DFT results

| Crystal | Symmetry | Case | lab value | Theory | Remark | Result |
|---|---|---|---|---|---|---|
| Sb$_{2}$SeS$_{2}$ | Pnma | - | - | HSE06+D3 | - | volume 23.6 Å³/atom |
| Mn$_{4}$Rh$_{2}$Cu$_{2}$N | I4/mmm | - | - | r²SCAN | - | bulk modulus 156 GPa |
| manganese orthosilicate | I-42d | - | - | a study of an altermagnet's splitting in HSE06 (with r²SCAN+U's k-mesh correction) | from a coarse k-mesh | mean altermagnetic splitting in HSE06 0.028 eV |
| Ni2Pd3 | I4/mmm | double counting: fixed, bands: r2scan, kelvin: 600 | - | r²SCAN+DMFT at 600 K with a fixed double counting, paramagnetic | - | paramagnet's largest lasting local moment along one axis by DMFT 0.59 μB; largest instantaneous local moment along one axis by DMFT 1.05 μB |
| ZnPdF6 | R-3 | - | - | HSE06 | - | theoretical least direct gap 3.87 eV |
| Y$_{2}$MgCo$_{5}$Ni$_{4}$ | Cm | - | - | PBEsol+DMFT at 600 K with a fixed double counting | - | magnetic ions' share of the states at the poorer edge of the gap by DMFT, taken as 0 if there is no gap or a wide band sets it 0.00 % |
| ordered MnCd$_{0.5}$Zn$_{0.5}$ | Fm-3m | - | - | r²SCAN | - | volume 16.1 Å³/atom |
| TcRu$_{3}$ | P-6m2 | - | - | r²SCAN | - | bulk modulus 337 GPa |
| CuIn$_{2}$Ge$_{2}$N$_{5}$ | Pbcn | - | - | r²SCAN | - | energy of formation -0.06 eV/atom |
| Y$_{2}$Mn$_{2}$O$_{5}$ | Pnma | - | - | r²SCAN+U | - | energy of formation -2.98 eV/atom |
| Ti5Te6 | C2/c | - | - | r²SCAN+rVV10 | the magnetic order is undecided | largest atomic moment 1.10 μB; magnetisation 0.00 T; size of the spin polarisation at Fermi level 0.00 % |
| silicon tetrabromide | Pbcn | - | SiBr4 (P21/c): volume = 33.91 Å³/atom (147 K, diffraction) | r²SCAN | - | volume 37.0 Å³/atom |